Formula & Space group & Case & Functional & Remark & Result & experimental value \\
\hline
B3 AlSb & - & (110) face, against: ZnTe & r²SCAN+rVV10 & - & ionization energy (IE) calculated with a semilocal XC functional 5.02 eV; electron affinity (semilocal DFT) 3.63 eV & ionisation energy = 5.22 eV (single crystal, (110) face, 2e+17 carriers per cm³, 300 K, p-type, photoemission threshold), electron affinity = 3.65 eV (single crystal, (110) face, photoelectric threshold minus gap) \\
Mg$_{2}$NbN$_{3}$ (magnesium niobium nitride) & P2$_{1}$/c, monoclinic & neutral vacant nitrogen site, N-rich limit & r²SCAN & - & E$_{form}$ 3.32 eV & - \\
Co$_{5}$Al intermetallic & P$\bar{6}$2m, hexagonal & (0001) face & r²SCAN & - & r²SCAN adsorption energy of H$_{2}$O -0.51 eV; r²SCAN adsorption energy of NH$_{3}$ -0.85 eV; r2SCAN adsorption energy difference (H$_{2}$O minus NH$_{3}$) 0.343 eV & - \\
cubic Mg$_{3}$N$_{2}$ & - & - & derived from HSE06, and from the study of doping limits (r²SCAN, against HSE06's band edges) & - & Fermi energy range ΔE$_{F}$ between the two doping limits 3.30 eV & - \\
SnZnAg$_{2}$SeS$_{3}$ & Cm, monoclinic & - & r²SCAN & - & volumetric mass density 5.04 g/cc; decomposition energy ΔE$_{d}$ (compound minus competing phases) 25 meV atom⁻¹; cohesive energy E$_{c}$ 3.18 eV per atom & - \\
LiMgNbO$_{4}$ (lithium magnesium niobium oxide) & P4$_{3}$22, tetragonal & - & HSE06 & - & computed band gap 5.47 eV & - \\
Sc8Ti9RhB36 & R-3m & - & r²SCAN & - & total magnetic moment per atom 0.00 μ_B/atom & - \\
Pt3Te2 & Cmcm & (130) surface & r²SCAN & perhaps lowered by a distortion & surface energy σ 0.28 J m-2 & - \\
SrNb$_{2}$O$_{6}$ (strontium niobium oxide) & P2$_{1}$/c, monoclinic & magnesium interstitial defect & the study of a defect in HSE06 (with r²SCAN's lattice and size correction) & - & ionisation energy of the defect's deepest level with respect to the nearer band edge (HSE06) 0.42 eV & - \\
Sc$_{2}$Zr$_{5}$O$_{13}$ (scandium zirconium oxide) & R3, rhombohedral & - & GGA-PBEsol & - & volumetric mass density 5.53 g/cc; decomposition energy ΔE$_{d}$ (compound minus competing phases) 36 meV atom⁻¹ & Sc2Zr5O13 (R-3): density = 5420 kg/m³, or 5.42 g/cm³ \\
U2ScNi9 & R3m & - & r²SCAN & - & total magnetic moment per atom 0.00 μ_B/atom & - \\
NiZnGa intermetallic & I4/mmm, tetragonal & - & r²SCAN+rVV10 & - & average volume per atom 13.2 Å3/atom & - \\
Ba$_{9}$Ca$_{17}$ZnO$_{27}$ (barium calcium zinc oxide) & P3m1, trigonal & - & r²SCAN0 & - & volumetric mass density 4.71 g/cc; decomposition energy ΔE$_{d}$ (compound minus competing phases) 118 meV atom⁻¹ & - \\
Mg$_{2}$SnO$_{4}$ (magnesium tin oxide) & P4$_{1}$22, tetragonal & element: O & r²SCAN & - & E$_{f}$(V_O) at the surface 3.25 eV & - \\
stannite ZnAg$_{2}$SiSe$_{4}$ & - & - & r²SCAN+rVV10 & - & shear modulus 16 GPa; Young's modulus 45 GPa & - \\
C15 Al$_{2}$Sc & Fd$\bar{3}$m, cubic & - & r²SCAN+rVV10 & - & average volume per atom 17.9 Å3/atom & - \\
AgMg$_{2}$GaTe$_{4}$ (silver magnesium gallium telluride) & Pmn2$_{1}$, orthorhombic & - & HSE06 & - & computed band gap 2.18 eV & - \\
NbRuB$_{3}$ (niobium ruthenium boride) & Cmcm, orthorhombic & (010) face & r²SCAN & on (010), next to Ru & H$_{2}$O dissociation barrier relative to the adsorbed molecule at the r2SCAN level 1.22 eV; r2SCAN H$_{2}$O(g) dissociative chemisorption barrier 0.68 eV; E$_{ads}$(dissociated H$_{2}$O, adjacent fragments, r2SCAN) 0.26 eV; transition-state energy E$_{TS}$ for dissociative adsorption of H$_{2}$O (r²SCAN) 0.679 eV & - \\
Cd$_{5}$Se$_{4}$S & Imm2, orthorhombic & - & DD-r²SCANH with spin-orbit coupling & - & computed band gap 1.86 eV & - \\
Cu$_{3}$Ag$_{4}$ intermetallic & I4/mmm, tetragonal & - & r²SCAN & - & shear modulus 33 GPa; Young's modulus 91 GPa & - \\
GeW6O18 & Amm2 & - & HSE06 & - & computed band gap 0.00 eV & - \\
Hg2SiTe4 & I-4 & (100) surface & r²SCAN+rVV10 & - & surface energy σ 0.56 J m-2 & - \\
BaCu2GeSe4 & P3121 & interstitial H & r²SCAN+rVV10, against HSE06's band edges & - & deepest defect transition level, from the nearer of the VBM and CBM 0.70 eV; donor ionization energy 0.97 eV; defect acceptor level above the valence band edge 0.70 eV; E$_{f}$(H_i⁺, E$_{F}$ = E$_{VBM}$) 0.98 eV & - \\
SrSnTeO6 & P312 & (10-11) surface & r²SCAN & may be polar & surface energy σ 1.06 J m-2 & - \\
GdRu$_{2}$B$_{2}$ (gadolinium ruthenium boride) & Fddd, orthorhombic & - & r²SCAN & - & volumetric mass density 8.78 g/cc; decomposition energy ΔE$_{d}$ (compound minus competing phases) -52 meV atom⁻¹; cohesive energy E$_{c}$ 6.39 eV per atom; Fermi-level density of states 0.31 per eV per atom & - \\
Tl$_{3}$GeTe$_{3}$ & P$\bar{1}$, triclinic & (110) face & r²SCAN+rVV10 & - & surface energy σ 0.24 J m-2 & - \\
ZnAg$_{4}$Ge$_{2}$S$_{7}$ & Cc, monoclinic & - & HSE06 & - & total magnetic moment per atom 0.00 μ_B/atom & - \\
Sc$_{5}$NbN$_{6}$ (scandium niobium nitride) & C2/m, monoclinic & - & r²SCAN & - & computed band gap 0.00 eV & - \\
Ca$_{2}$In intermetallic & Pnma, orthorhombic & - & GGA-PBEsol & - & average volume per atom 30.9 Å3/atom & volume = 32.53 Å³/atom (diffraction) \\
LuAgSb2 & P4/nmm & - & r²SCAN & - & volumetric mass density 9.16 g/cc; decomposition energy ΔE$_{d}$ (compound minus competing phases) 36 meV atom⁻¹; cohesive energy E$_{c}$ 3.64 eV per atom; Fermi-level density of states 0.26 per eV per atom & - \\
NdO$_{2}$H$_{2}$Br & P2$_{1}$/m, monoclinic & - & HSE06 & 4f levels left out & computed band gap 5.43 eV & - \\
Ce$_{2}$CuGe$_{3}$ (cerium copper germanide) & P$\bar{6}$m2, hexagonal & - & r²SCAN+rVV10 & - & average volume per atom 21.6 Å3/atom & - \\